Li2Nb4O11 in C2/m (under an applied pressure of 12 GPa) was studied in PBE+D3(BJ), where its unit cell dimension a equals 14.50 Å, its unit-cell parameter b equals 3.716 Å, its c equals 8.587 Å, its calculated density equals 4.819 g/cm^3, its mean NN distance equals 1.817 Å and its minimum distance from Nb to its nearest neighbors equals 1.722 Å. Within RPBE, Mg3F2Br4 in I4/mmm (+2.4% biaxial strain in the (001) plane) is found to have a volume of 28.8 Å^3/atom. Cd4SbB3O10 in Cm (-1% isotropic strain within the (010) plane) was studied in rev-vdW-DF2, where its theoretical band gap equals 1.74 eV. CdHgCl4 in P-4m2 was studied in PBE+D3(BJ) (remark: doubtful), where its hole eff. mass (directional harmonic avg.) equals 0.942 mₑ. CuAu-ordered GaP0.5As0.5 in P-4m2 was studied in PET-OMAD-S (machine-learned potential), where its lowest Γ-point phonon frequency excluding acoustic modes (imaginary reported as negative) equals 83.53 cm^-1. Within PBE0@PBE, a two-dimensional structure of ordered Hf0.5Zr0.5S2 (biaxial strain ε∥ = +6%) is found to have a theoretical band gap of 3.50 eV. Co3Ag in Imm2 (+3% [001]/[010] shear strain) was studied in DFT-PBEsol, where its DOS near EF (about ±0.2 eV) equals 0.892 states/eV per atom, its spin polarization near the Fermi level equals -63.22 %, its largest on-site spin moment equals 1.694 Bohr magnetons, its energy difference ΔE with respect to the unstrained lattice equals 1.154 meV atom⁻¹ and its τ equals 1.023 GPa. CsReSe4 in I41/amd was studied in DFT-PBE, where its electron effective mass equals 0.75 mₑ. Co5Pt3Ni2 in P4/mmm was studied in PET-OMat-S (machine-learned potential), where its volume equals 12.4 Å^3/atom. Within DFT-PBE, CrFe4Co10Ga5 in R-3m is found to have a theoretical band gap on the k-point mesh, which may exceed the true gap (0 if below 0.1 eV) of 0.00 eV. Within hybrid DFT (HSE06), MnSnTa2O8 in C2/m (AFM stacking of FM (010) layers) is found to have a net magnetic moment μ of 0.00 μB/atom. Within r2SCAN+D3(BJ), Hf2ZrS3Se3 in P3m1 (-0.75% isotropic strain within the (0001) plane) is found to have a hole eff. mass (directional harmonic avg.) of 0.273 mₑ, an energy difference ΔE with respect to the unstrained lattice of 1.365 meV atom⁻¹ and an average of the two in-plane principal stresses (tension taken as positive) of -1.195 GPa. Within MACE-MPA-0 (machine-learned potential), lithium metaniobate in P4mm (+2.25% [001]/[110] shear strain) is found to have an energy difference ΔE with respect to the unstrained lattice of 0.409 meV atom⁻¹ and a τ of 0.444 GPa. Within r2SCAN+D3(BJ), ordered Mo0.75W0.25S2 in Imm2 (-2% isotropic strain within the (010) plane) is found to have a unit cell dimension a of 3.106 Å, a unit-cell parameter b of 24.87 Å, a c of 5.380 Å, a calculated density of 5.820 g/cm^3, a mean NN distance of 2.387 Å and a minimum distance from S to its nearest neighbors of 2.385 Å. Within MACE-MPA-0 (machine-learned potential), WMo7Ir5Pt3 in Pm is found to have a bulk modulus K of 323 GPa. ordered Sn0.25Ge0.5625Si0.1875 in Cm was studied in DFT-PBEsol, where its theoretical band gap equals 0.00 eV. ZnAl2P2I2 in R3m (under an applied pressure of 2 GPa) was studied in rVV10, where its (V − V0)/V0 equals -5.968 %. Within PET-OMat-S (machine-learned potential), AgSn in P-6m2 is found to have a formation energy of 0.07 eV per atom. AgCuSn in P3m1 was studied in MACE-MPA-0 (machine-learned potential), where its lowest Γ-point phonon frequency excluding acoustic modes (imaginary reported as negative) equals 55.94 cm^-1. Within optB88-vdW, ordered TiS1.75Se0.25 in R3m (remark: doubtful: it includes the strain energy of another functional's geometry) is found to have a formation energy of -1.50 eV per atom. Within DFT-PBE, Al3As2Sb in Pm is found to have a longitudinal acoustic velocity (polycrystalline average) of 5.297 km s⁻¹, a transverse sound velocity vt of the polycrystalline aggregate of 3.047 km s⁻¹ and a Debye temperature from elastic constants of 341.9 K. Within DFT (LDA), Y4HfZrSi2O14 in Cm is found to have a unit cell dimension a of 11.18 Å, a unit-cell parameter b of 9.021 Å, a c of 6.754 Å, a calculated density of 4.901 g/cm^3, a mean NN distance of 1.841 Å and an angle β between the conventional lattice vectors a and c of 115.7 deg. Within GW (G₀W₀@PBE), rock-salt cadmium monosulfide in Fm-3m is found to have a theoretical minimum direct band gap of 2.462 eV. Experiment gives CdS (greenockite, P63mc) a band gap of 2.4 eV. MgCu2-type CaAl2 was studied in SCAN, where its DOS near EF (about ±0.2 eV) equals 0.446 states/eV per atom. Within DFT-PBEsol, ordered ZnSe0.5Te0.5 in P3m1 (-1% isotropic strain within the (11-20) plane) is found to have an energy difference ΔE with respect to the unstrained lattice of 1.913 meV atom⁻¹ and an average of the two in-plane principal stresses (tension taken as positive) of -1.043 GPa. Within HSE06@PBE, ordered Ga1.5Al0.5O3 in R3 (+2% isotropic strain within the (0001) plane) is found to have a theoretical band gap of 4.26 eV. Experimentally, Ga1.5Al0.5O3 (alloy, monoclinic beta, C2/m) has a band gap of 5.15 eV (film, XPS energy loss onset). Sr2PbTiO6 in Amm2 was studied in SevenNet-l3i5 (machine-learned potential), where its volume equals 14.4 Å^3/atom. Cd2HgSTe2 in Imm2 (under uniaxial strain of +0.8% in the [001] direction) was studied in DFT (LDA), where its volume equals 30.4 Å^3/atom. Within DFT-PBEsol, NaGa4 in I4/mmm (-2.4% isotropic strain within the (001) plane) (remark: without LO-TO splitting) is found to have a top zone-centre optical mode of 256 cm^-1. hcp iridium in P63/mmc was studied in MACE-MPA-0 (machine-learned potential) (remark: without LO-TO splitting), where its top zone-centre optical mode equals 178 cm^-1. Within DFT-PBEsol, hexagonal yttrium monoaluminate in P63/mmc is found to have a static k value of 16.0. Measurements on YAlO3 (phase not stated) find a static permittivity of 16 (77 K, at 10 GHz). Within DFT-PBE, wolframite-type nickel tungsten oxide (-0.75% isotropic strain within the (001) plane) is found to have a theoretical band gap of 0.58 eV. Experimentally, unstrained NiWO4 (wolframite, P2/c) has a band gap of 2.97 eV.